DFT results

Crystal; Space group; System; Method; Volume [Å³ per atom]; experiment
TiTa2NbRu4; Cmmm, orthorhombic; at 8 GPa; PBE; 15.2; -
BaSnO3; P63/mmc; -; rigid-ion Morse (force field); 14.7; BaSnO3 (Pm-3m): volume 13.87 Å³/atom (diffraction)
PbCdSnTe3; Cm; +1.5% uniaxial strain along [100]; PBEsol; 30.7; -
MgHgSeTe; R3m, rhombohedral; -; PBE+D3(BJ); 31.2; -
CaHf2W2S6; P4/mmm; at 15 GPa; CHGNet 0.3.0 (machine-learned potential); 16.8; -
InBr; Cmcm, orthorhombic; -; PET-OMat-S (machine-learned potential); 34.1; volume 32.67 Å³/atom (diffraction)
In4AlP5; R3m, rhombohedral; -; LDA; 24.1; -
Ti2CN; R-3m, rhombohedral; +1.6% uniaxial strain along [0001]; PET-MAD-S 1.6 (machine-learned potential); 10.0; -
InP; -; +2% biaxial strain in the (001) plane; PBE+D3(BJ); 25.9; unstrained InP (F-43m): volume 25.03 Å³/atom (diffraction)
NbCSi; Fdd2, orthorhombic; at 1.5 GPa; PET-OMAD-S (machine-learned potential); 11.6; -
Rb2VPAs; Immm, orthorhombic; -; PBEsol; 27.3; -
TiAuAg2; P4/mmm, tetragonal; -; PBEsol; 16.8; -
Hf3ZrO8; P1, triclinic; P1 order with 50% unlike pairs; MACE-MPA-0 (machine-learned potential); 11.9; -
Ni4AgCuSn2; P4/mmm, tetragonal; +0.5% uniaxial strain along [100]; PBEsol; 13.5; -
FeNiB; Amm2; +0.5% uniaxial strain along [001]; MACE-MPA-0 (machine-learned potential); 9.0; -
PbMg2I6; R3m, rhombohedral; -; PBE+D3(BJ); 36.0; -
Sc2O3; R-3c, rhombohedral; at 4 GPa; rigid-ion Morse (force field); 11.5; Sc2O3 (Ia-3) at ambient pressure: volume 11.96 Å³/atom (diffraction)
Sr2AuP; Cmcm; -; LDA; 28.6; -
GeScInSe4; I-4m2; -1% uniaxial strain along [001]; MACE-MPA-0 (machine-learned potential); 24.6; -
In2GaAlO6; Cm, monoclinic; +1% biaxial strain in the (001) plane; LDA; 11.4; -
matlockite-type BaFCl; P4/nmm, tetragonal; -; PBE; 24.0; volume 23.56 Å³/atom (diffraction)
Bi3Sb2Te5; R-3m, rhombohedral; at 6 GPa; PBEsol; 27.7; -
Al3Ga3N4As2; P3m1, trigonal; -; LDA; 13.9; -
CaPbTi2O6; P4mm; -1.2% uniaxial strain along [110]; PBEsol; 12.1; -
NaAgH2O2; Pma2, orthorhombic; -; PBEsol; 10.2; -
Ag2ZnO2; P2_1/c, monoclinic; -2% biaxial strain in the (100) plane; PET-OMat-S (machine-learned potential); 15.0; -
galena (PbS); -; -; LDA; 24.9; volume 25.98 Å³/atom (200 K, diffraction)
Ge5Si3; P3m1; +3% biaxial strain in the (0001) plane; Tersoff (force field); 22.6; -
GaIn5N6; P-6m2, hexagonal; -; PBEsol; 14.2; -
TaOSe; Cmmm, orthorhombic; -; SevenNet-0 (machine-learned potential); 16.5; -
MgO; Pm-3n, cubic; -; LDA; 14.1; MgO (Fm-3m): volume 9.44 Å³/atom (diffraction)
Sn2SSe; Pmn2_1, orthorhombic; -; LDA; 24.4; -